Ca2CuFeO3S (P4/nmm): calculated and measured properties

Lattice constant c
- lab: 14.959 Å (300 K, synchrotron powder X-ray diffraction)
- lab: 14.948 Å (powder XRD)
- calculated, PBEsol: 14.78 Å

Lattice constant a
- lab: 3.829 Å (300 K, synchrotron powder X-ray diffraction)
- lab: 3.827 Å (powder XRD)
- calculated, PBEsol: 3.746 Å